Computed values

PtCoFe6 (R-3m) by PET-OMat-S (machine-learned potential) → bulk modulus B 167 GPa
SnGe4Si (P3m1), biaxially strained by -1.5% in the (11-20) plane by GFN1-xTB (tight binding) (remark: without LO-TO splitting) → top zone-centre optical mode 362 cm⁻¹
CoFe (Fd-3m) by WC (remark: doubtful) → magnetization M 1.94 Bohr magnetons per atom; vs experiment: Fe0.5Co0.5 (Pm-3m): saturation moment per atom = 2.42 μB (magnetization)
Ni3O4 spinel, [001]–[110] shear strain: +2.4% by GGA-PBE → calculated band gap 0.00 eV